{"formula": "monoclinic HfN₄Sc₅", "sg": "C2/m", "case": "boron interstitial defect", "xc": "r²SCAN", "binding energy (BE) of one additional B atom [eV]": 0.57, "relaxation volume of one B interstitial [Å3]": 6.7, "B-induced change in net cell magnetic moment (one atom added) [μ_B]": 0.00}
{"formula": "tetragonal CdIn₂Se₄", "sg": "I4̄2m", "xc": "HSE", "calculated minimum direct band gap [eV]": 1.66, "bandgap calculated with spin–orbit coupling (SOC) [eV]": 1.53, "experimental value": "CdIn2Se4 (α, P-42m): smallest direct gap = 1.65 eV (thermoreflectance), band gap = 1.55 eV (indirect, photoconductivity)"}
{"formula": "triclinic ordered Sb₂Se₂.₂₅S₀.₇₅", "sg": "P1̄", "case": "arsenic incorporated on the sulfur sublattice", "xc": "the study of a defect (r²SCAN+rVV10, along one configuration coordinate)", "full width at half maximum of the defect emission at 300 K [eV]": 0.37, "Huang–Rhys parameter S of the defect center": 37.3}
{"formula": "tetragonal Ni₂Si₂Th", "sg": "I4/mmm", "xc": "GGA-PBEsol", "cell volume per atom [A^3/atom]": 15, "experimental value": "volume = 15.87 Å³/atom (diffraction)"}
{"formula": "hexagonal Ga₃Hf₃Sb₃Ti₇", "sg": "P6̄2m", "xc": "r²SCAN+rVV10", "density [g/cc]": 8.25, "energy above the lowest-energy combination of other phases [meV/atom]": 46, "cohesive energy per atom [eV atom⁻¹]": 5.07, "DOS(E_F) [per eV per atom]": 0.50}
{"formula": "monoclinic AgBr₃Hg", "sg": "P2₁/m", "xc": "HSE", "calculated minimum direct band gap [eV]": 2.54}
{"formula": "(105) tetragonal Mo₄Nb₂W₃ surface", "sg": "I4/mmm", "xc": "r²SCAN", "specific surface energy [J/m²]": 3.4}
{"formula": "triclinic O₃VYb", "sg": "P1̄", "xc": "r²SCAN+U", "density [g/cc]": 8.25, "energy above the lowest-energy combination of other phases [meV/atom]": -44, "DOS(E_F) [per eV per atom]": 0.62}